DFT results

Calculations on LuScO3 in Ibca, no. 73 with DFT-r2SCAN yield an average volume per atom of 13 Å³ per atom.
With HSE06+D3, we obtain for TlBi5B10O24 in P21 an average volume per atom of 11 Å³ per atom.
With r²SCAN+U+rVV10, we obtain for K2Ni7O14 in R-3, no. 148 an average volume per atom of 13 Å³ per atom.
Calculations on YNb3O9 in P2_1, no. 4 with DFT-r2SCAN yield an average volume per atom of 12 Å³ per atom.
With r²SCAN+rVV10, we obtain for CsSn7Se14 in P-3, no. 147 an average volume per atom of 36 Å³ per atom.
Calculations on Au7GeTcSb7F48 in P1, no. 1 with r²SCAN+rVV10 yield an average volume per atom of 15 Å³ per atom.
Calculations on TlBiGeTe3 in P-3m1, no. 164 with r²SCAN+rVV10 yield an average volume per atom of 32 Å³ per atom.
Calculations on Bi2WO6 in C2/m, no. 12 with r²SCAN+rVV10 yield an average volume per atom of 14 Å³ per atom. Experiment gives Bi2WO6 (C2/m) a volume of 14.40 Å³/atom (diffraction).